At the RPBE level, GaVC2 (space group P63mc) (remark: doubtful: it includes the strain energy of another functional's geometry) shows an E_f of 0.34 eV atom⁻¹.

According to GFN1-xTB (tight binding), Al3PAs2 (space group P3m1) has a Voigt–Reuss–Hill shear modulus of 31.05 GPa, a Young's modulus E in the Hill approximation of 80.90 GPa, a single-crystal elastic constant C11 of 117.8 GPa, a single-crystal elastic constant C12 of 47.86 GPa, a single-crystal elastic constant C13 of 39.34 GPa and a single-crystal elastic constant C33 of 125.9 GPa.

According to GFN1-xTB (tight binding), C (space group R-3m) (initial structure: R-3m, variant 1) has an energy relative to the P63/mmc phase of 1.42 meV atom⁻¹.

At the PBE level, YNb (space group Cm) shows a N(E) within ~0.2 eV of E_F of 1.346 states/eV per atom.

At the r2SCAN level, BeF2 (space group Fm-3m) shows an energy relative to the P3121 phase of 886.3 meV atom⁻¹.

According to PBE0, HfSSe (space group P3m1) ((0001) biaxial strain, ε_∥ = +3%, ε_⊥ = 0) has a theoretical bandgap of 2.25 eV.

According to GFN1-xTB (tight binding), SnGe (space group P63mc) has a volume per atom of 28.3 Å³ per atom.

According to PBE, Mg3Mn18Sn7 (space group R3) has a volume per atom of 15.7 Å³ per atom.

At the HSE06 level, InCrBr3 (space group P21/c) shows a theoretical bandgap of 2.33 eV.

According to mBJ, Sn2S3Se (space group Imm2) has a theoretical bandgap of 1.45 eV.

According to AM05, TaNbSe5 (space group Cm) (uniaxial [001] strain of +3%) has a theoretical E_g^dir of 0.650 eV.

At the PBE level, Zr3Hf2O10 (space group I4/mmm) (at 1.5 GPa) shows a volume per atom of 11.0 Å³ per atom.

According to r2SCAN, Mo (space group P63/mmc) (remark: doubtful: it includes the strain energy of another functional's geometry) has an E − E_bcc of 508.4 meV atom⁻¹.

According to PBE, Ge3Si3N8 (space group Cc) ((001) plane strained biaxially by +1.2%) (remark: doubtful) has a hole effective mass m_h* harmonically averaged over directions of 1.335 m_0.

According to PBE, Ta3Mo3ZnGe (space group R3) has an E_f of -0.10 eV atom⁻¹.

At the PBE level, EuAg5 (space group P6/mmm) ((0001) plane strained biaxially by -0.5%) shows a volume per atom of 21.7 Å³ per atom. As measured, unstrained EuAg5 (P6/mmm) has a volume of 21.17 Å³/atom (diffraction).

At the MACE-MPA-0 (machine-learned potential) level, Ba2ZrSnO6 (space group P4/mmm) shows a Voigt–Reuss–Hill shear modulus of 82.98 GPa, a Young's modulus E in the Hill approximation of 207.5 GPa, a single-crystal elastic constant C11 of 250.3 GPa, a single-crystal elastic constant C12 of 91.16 GPa, a single-crystal elastic constant C13 of 77.96 GPa and a single-crystal elastic constant C33 of 251.9 GPa.

At the LDA level, 2H-AlP shows a ρ of 2.387 g/cm³, a ⟨d_NN⟩ of 2.354 angstrom, a unit-cell edge length a of 3.841 angstrom, a c-axis length of 6.310 angstrom and a mean P-site bond distance (CN = 4) of 2.357 angstrom. In experiments on AlP (cubic, F-43m), the density is 2.4 g/cm³ (300 K).

According to Vashishta (force field), high cristobalite (SiO2) (uniaxial [111] strain of +1.2%) (remark: without LO-TO splitting) has a highest optical phonon frequency at Γ of 551 1/cm. Measurements on unstrained SiO2 (rutile (stishovite), P42/mnm) find a highest zone-centre phonon of 967 cm⁻¹ (Raman scattering).

According to rSCAN, ZrVTa2Ti2C6 (space group P3m1) ((0001) plane strained biaxially by -3%) has a N(E) within ~0.4 eV of E_F of 0.281 states/eV per atom.

At the PBEsol level, Mn3Ga (space group Pm-3n) shows a total magnetic moment per atom of 0.22 μB/atom. In experiments on Mn3Ga (D0_22, I4/mmm), the saturation moment per atom is 0.1 μB.

According to PBE, CuSnO3 (space group R-3) (on the lattice of MnSnO3) has a total magnetic moment per atom of 0.00 μB/atom.

According to PBEsol, Co3Si (space group P63/mmc) (no spin) has a volume per atom of 10.1 Å³ per atom.

According to SevenNet-0 (machine-learned potential), TaNbN (space group P4/nmm) (+1.6% uniaxial strain along [110], other dimensions held) has a ΔE vs. the undeformed cell of 3.821 meV atom⁻¹ and a σ_uniaxial (tensile > 0) of 5.635 GPa.